{"formula": "Na2PbO2", "sg": "C2/c", "case": "on the lattice of Ag2PbO2", "xc": "r²SCAN", "remark": "doubtful", "orientationally averaged effective hole mass (harmonic average) [m_0]": 1.564}
{"formula": "CsSnIBr₂ perovskite", "sg": "#123", "case": "+2% uniaxial strain along [110]", "xc": "DFT-LDA", "V/N [Å³/atom]": 40.1}
{"formula": "ScNbCl8", "sg": "P2", "xc": "SevenNet-l3i5+D3(BJ) (machine-learned potential)", "formation energy from the elements [eV/atom]": -1.64}
{"formula": "Ag₃Co₃Sn₂", "sg": "#160", "case": "spins ferromagnetic", "xc": "DFT-LDA", "D(E) averaged from about 0.4 eV below to about 0.4 eV above EF [states/eV per atom]": 0.980, "spin polarization near EF [%]": -45.88, "maximum local spin moment [μB]": 1.127}
{"formula": "Fe2PdZn", "sg": "P4/mmm", "xc": "rVV10", "remark": "not the ground state", "maximum local spin moment [μB]": 2.691}
{"formula": "MoCoSi₄", "sg": "#166", "case": "at 1.5 GPa", "xc": "optB88-vdW", "D(E) averaged from about 0.2 eV below to about 0.2 eV above EF [states/eV per atom]": 0.426}
{"formula": "VTaC₂", "sg": "#166", "xc": "LAK", "D(E) averaged from about 0.2 eV below to about 0.2 eV above EF [states/eV per atom]": 0.391, "mean Fermi velocity ⟨vF⟩ [10⁵ m/s]": 5.073}
{"formula": "full-Heusler TiFe₂Sn", "experiment": "volume 13.96 Å³/atom (diffraction)", "xc": "GGA-PBE", "V/N [Å³/atom]": 13.7}
{"formula": "K₂CuAs", "sg": "#63", "case": "at 1.5 GPa", "xc": "GGA-PBEsol", "V/N [Å³/atom]": 25.6}
{"formula": "MnP-type NiSi", "sg": "Pnma", "experiment": "density 5.86 g/cm³ (B31 (MnP type)), a = 5.178, b = 3.331 Å (orthorhombic Pnma, Pnma setting, powder XRD, on the paper's own axes)", "xc": "GGA-PBE", "volumetric mass density [g/cm³]": 5.881, "mean nearest-neighbor separation [Å]": 2.288, "unit-cell parameter a [Å]": 5.148, "b [Å]": 3.395, "cell length c [Å]": 5.608, "average distance from the Si site to its 6 nearest neighbors [Å]": 2.359}
{"formula": "HfWCSi", "sg": "#160", "xc": "DFT-LDA", "remark": "doubtful: it includes the strain energy of another functional's geometry", "formation energy from the elements [eV/atom]": -0.36}
{"formula": "Tl₂As₂SnS₆", "sg": "#147", "xc": "GGA-PBE", "remark": "doubtful", "relative permittivity εr (electronic contribution, averaged over directions)": 8.167, "directionally averaged long-wavelength refractive index": 2.858}
{"formula": "Al₃B₅Sb₈", "sg": "#6", "xc": "DFT-LDA", "formation energy from the elements [eV/atom]": 0.47}
{"formula": "Tb₄NiZn", "sg": "#216", "xc": "GGA-PBE", "unit-cell parameter a [Å]": 13.34}
{"formula": "Co4Hf4Si7", "sg": "I4/mmm", "case": "+1% uniaxial strain along [001]", "xc": "GGA-PBEsol", "V/N [Å³/atom]": 13.6}
{"formula": "CsAsF₆", "sg": "#148", "case": "on the lattice of CsSbF6", "xc": "DFT-LDA", "remark": "without LO-TO splitting", "ω_max(Γ) [1/cm]": 672}